First-principles data

* NaLiTa₂O₆ [Fm3̄m]: PBEsol modulus of rigidity (Hill average) 112.5 GPa, Young's modulus (Voigt–Reuss–Hill average) 286.1 GPa, C11 478.6 GPa, C12 73.71 GPa, C44 74.28 GPa
* Al₅P₄Sb [I4̄]: GFN1-xTB (tight binding) modulus of rigidity (Hill average) 33.92 GPa, Young's modulus (Voigt–Reuss–Hill average) 87.33 GPa, C11 106.7 GPa, C12 45.57 GPa, C13 53.15 GPa, C33 98.45 GPa
* ScInN₂ [P3m1]: PBEsol modulus of rigidity (Hill average) 47.05 GPa, Young's modulus (Voigt–Reuss–Hill average) 126.9 GPa, C11 224.8 GPa, C12 124.2 GPa, C13 106.5 GPa
* diamond cubic Si [Fd-3m]: SCC-DFTB (tight binding) modulus of rigidity (Hill average) 61.96 GPa, Young's modulus (Voigt–Reuss–Hill average) 153.5 GPa, total-energy difference E − E_Cmcm -128.9 meV/atom, ν (Hill average) 0.238, empirically predicted hardness HV 9.356 GPa; vs measured: shear modulus = 66.5 GPa, Young's modulus = 160 GPa (298 K), Poisson's ratio = 0.22 (polycrystal, polysilicon), Knoop hardness = 1150 kgf/mm², or 11.28 GPa (cubic, 298 K)
* L12 Ni₃Pt [Pm3̄m]: EAM (force field) modulus of rigidity (Hill average) 70.12 GPa, Young's modulus (Voigt–Reuss–Hill average) 189.4 GPa, C11 263.0 GPa, C12 185.1 GPa, C44 103.9 GPa, ν (Hill average) 0.350
* LuCoMnSi₂ [I4̄m2]: SevenNet-0 (machine-learned potential) modulus of rigidity (Hill average) 53.34 GPa, Young's modulus (Voigt–Reuss–Hill average) 142.6 GPa, C11 198.3 GPa, C12 114.3 GPa, C13 120.9 GPa, C33 202.3 GPa
* Al₂PAs [Cm]: PET-OMat-S (machine-learned potential) modulus of rigidity (Hill average) 42.76 GPa, Young's modulus (Voigt–Reuss–Hill average) 107.5 GPa
* Sn₇Ge [P4̄3m]: GFN1-xTB (tight binding) modulus of rigidity (Hill average) 16.56 GPa, Young's modulus (Voigt–Reuss–Hill average) 45.54 GPa, C11 77.35 GPa, C12 52.24 GPa, C44 19.94 GPa, ν (Hill average) 0.375
* Ag₂PdSn [Pm]: SevenNet-0 (machine-learned potential) modulus of rigidity (Hill average) 14.09 GPa, Young's modulus (Voigt–Reuss–Hill average) 39.87 GPa, ν (Hill average) 0.415, aggregate compressional wave velocity VP 3.119 km s⁻¹, transverse acoustic velocity vT in polycrystalline form 1.191 km s⁻¹, θD^el 152.3 K
* VTaO₄ [R3̄m]: PET-OMat-S+D3(BJ) (machine-learned potential) modulus of rigidity (Hill average) 119.6 GPa, Young's modulus (Voigt–Reuss–Hill average) 309.9 GPa, C11 431.8 GPa, C12 145.9 GPa, C13 196.9 GPa, C33 333.6 GPa
* CuPb₃Se₂Te₂ [Pm]: SevenNet-0 (machine-learned potential) modulus of rigidity (Hill average) 13.78 GPa, Young's modulus (Voigt–Reuss–Hill average) 36.69 GPa, ν (Hill average) 0.331, aggregate compressional wave velocity VP 2.733 km s⁻¹, transverse acoustic velocity vT in polycrystalline form 1.373 km s⁻¹, θD^el 145.7 K
* HfTaSi4 [Amm2]: PET-OMAD-S (machine-learned potential) modulus of rigidity (Hill average) 82.04 GPa, Young's modulus (Voigt–Reuss–Hill average) 207.9 GPa
* In₂AlAs₃ [I4̄m2], using the In₂AlP₃ cell parameters: PBE modulus of rigidity (Hill average) 28.47 GPa, Young's modulus (Voigt–Reuss–Hill average) 77.26 GPa, C11 137.3 GPa, C12 56.12 GPa, C13 77.94 GPa
* TaNb₃As₂Sb₂ [Cm]: PET-OMAD-S (machine-learned potential) modulus of rigidity (Hill average) 70.23 GPa, Young's modulus (Voigt–Reuss–Hill average) 181.7 GPa
* wurtzite gallium nitride [P6₃mc], using the AlN cell parameters: PW91 modulus of rigidity (Hill average) 92.61 GPa, Young's modulus (Voigt–Reuss–Hill average) 253.5 GPa, C11 458.6 GPa, C12 275.9 GPa, C13 236.9 GPa, C33 478.7 GPa; vs measured: unstrained GaN (P63mc): shear modulus = 123 GPa (isotropic average of measured elastic constants), C13 = 106 GPa (single crystal, 300 K); unstrained GaN (hexagonal, P63mc): Young's modulus = 305 GPa (Voigt average of measured single-crystal stiffnesses); unstrained GaN (wurtzite, P63mc): C11 = 390 GPa (single crystal, bulk), C12 = 145 GPa, C33 = 398 GPa
* CdHgSSe [P3m1]: PBEsol (remark: doubtful) modulus of rigidity (Hill average) 14.64 GPa, Young's modulus (Voigt–Reuss–Hill average) 40.32 GPa, C11 75.57 GPa, C12 48.03 GPa, C13 39.48 GPa, C33 87.66 GPa
* HfTaTiSi₆ [P2]: MACE-MPA-0 (machine-learned potential) modulus of rigidity (Hill average) 118.8 GPa, Young's modulus (Voigt–Reuss–Hill average) 296.0 GPa, ν (Hill average) 0.245, aggregate compressional wave velocity VP 7.020 km s⁻¹, transverse acoustic velocity vT in polycrystalline form 4.078 km s⁻¹, θD^el 547.8 K
* NaSrIn3P4 [P-43m]: PBE modulus of rigidity (Hill average) 13.16 GPa, Young's modulus (Voigt–Reuss–Hill average) 35.94 GPa, C11 66.52 GPa, C12 33.37 GPa, C44 11.27 GPa
* Y2Sc2InN5 [R3m]: PET-OMat-S+D3(BJ) (machine-learned potential) modulus of rigidity (Hill average) 115.0 GPa, Young's modulus (Voigt–Reuss–Hill average) 284.1 GPa, C11 347.1 GPa, C12 105.9 GPa, C13 90.67 GPa, C33 344.4 GPa
* Ni₂GeSi [Pmc2₁]: SevenNet-0 (machine-learned potential) modulus of rigidity (Hill average) 35.46 GPa, Young's modulus (Voigt–Reuss–Hill average) 98.53 GPa
* ilmenite-type zinc metastannate: rigid-ion Morse (force field) modulus of rigidity (Hill average) 58.51 GPa, Young's modulus (Voigt–Reuss–Hill average) 155.2 GPa, C11 289.8 GPa, C12 114.1 GPa, C13 78.78 GPa, C33 232.1 GPa
* zinc-blende cadmium selenide [F4̄3m]: PET-OMAD-S (machine-learned potential) modulus of rigidity (Hill average) 14.54 GPa, Young's modulus (Voigt–Reuss–Hill average) 39.85 GPa, C11 62.04 GPa, C12 45.65 GPa, C44 21.35 GPa, ν (Hill average) 0.370; vs measured: CdSe (F-43m): Young's modulus = 53 GPa (film, on GaSb (211)B substrate, nanoindentation); CdSe (P63mc): shear modulus = 15.3 GPa, Poisson's ratio = 0.37
* Ba₂ZrSnO₆ [P4/mmm]: MACE-MPA-0+D3(BJ) (machine-learned potential) modulus of rigidity (Hill average) 86.33 GPa, Young's modulus (Voigt–Reuss–Hill average) 215.9 GPa, C11 260.2 GPa, C12 98.13 GPa, C13 78.60 GPa, C33 267.3 GPa
* KMoS₂ [P1̄]: SevenNet-l3i5 (machine-learned potential) (remark: doubtful) modulus of rigidity (Hill average) 31.93 GPa, Young's modulus (Voigt–Reuss–Hill average) 84.45 GPa, ν (Hill average) 0.323, aggregate compressional wave velocity VP 5.415 km s⁻¹, transverse acoustic velocity vT in polycrystalline form 2.772 km s⁻¹, θD^el 341.1 K
* Cd₅S₄Se [I4/mmm]: PET-OMat-S (machine-learned potential) modulus of rigidity (Hill average) 32.88 GPa, Young's modulus (Voigt–Reuss–Hill average) 85.05 GPa, C11 111.3 GPa, C12 48.10 GPa, C13 45.50 GPa, C33 116.4 GPa
* delafossite AgTaN₂ [R3̄m]: PET-OMat-S (machine-learned potential) modulus of rigidity (Hill average) 50.70 GPa, Young's modulus (Voigt–Reuss–Hill average) 138.6 GPa, C11 321.0 GPa, C12 84.34 GPa, C13 93.70 GPa, C33 376.2 GPa
* L10 FeNi: PET-OMat-S (machine-learned potential) modulus of rigidity (Hill average) 84.89 GPa, Young's modulus (Voigt–Reuss–Hill average) 218.6 GPa, C11 326.0 GPa, C12 28.73 GPa, C13 140.6 GPa, C33 283.0 GPa
* InAlO₃ [R3]: SevenNet-0+D3(BJ) (machine-learned potential) modulus of rigidity (Hill average) 75.46 GPa, Young's modulus (Voigt–Reuss–Hill average) 198.4 GPa, highest Γ-point phonon frequency of the simulation cell 668.3 cm-1, energy per atom referenced to the R32-ordered phase with 75% unlike pairs 1.733 meV/atom, ν (Hill average) 0.315, aggregate compressional wave velocity VP 6.860 km s⁻¹
* zinc-blende gallium antimonide [F4̄3m]: PET-OMAD-S (machine-learned potential) modulus of rigidity (Hill average) 26.31 GPa, Young's modulus (Voigt–Reuss–Hill average) 66.75 GPa, C11 71.02 GPa, C12 36.56 GPa, C44 34.94 GPa, ν (Hill average) 0.269; vs measured: shear modulus = 35.4 GPa (zincblende, isotropic polycrystal average), Young's modulus = 85 GPa (polycrystal, 298 K), C11 = 88.34 GPa (single crystal, 300 K), C12 = 40.33 GPa (298 K, ultrasonic wave velocities), C44 = 43.25 GPa, Poisson's ratio = 0.3 (sphalerite)
* TiW₃Si₈ [Immm]: PET-OMat-S (machine-learned potential) modulus of rigidity (Hill average) 143.4 GPa, Young's modulus (Voigt–Reuss–Hill average) 345.7 GPa, ν (Hill average) 0.205, aggregate compressional wave velocity VP 6.829 km s⁻¹, transverse acoustic velocity vT in polycrystalline form 4.159 km s⁻¹, θD^el 570.9 K
* MgZn₆Se₇ [R3m]: PET-MAD-S 1.6+D3(BJ) (machine-learned potential) modulus of rigidity (Hill average) 27.53 GPa, Young's modulus (Voigt–Reuss–Hill average) 71.76 GPa, C11 105.0 GPa, C12 41.74 GPa, C13 35.21 GPa, C33 113.6 GPa
* PtCo₂NiB₄ [Pm]: MACE-MPA-0 (machine-learned potential) modulus of rigidity (Hill average) 68.56 GPa, Young's modulus (Voigt–Reuss–Hill average) 190.1 GPa, ν (Hill average) 0.387, aggregate compressional wave velocity VP 6.106 km s⁻¹, transverse acoustic velocity vT in polycrystalline form 2.627 km s⁻¹, θD^el 430.2 K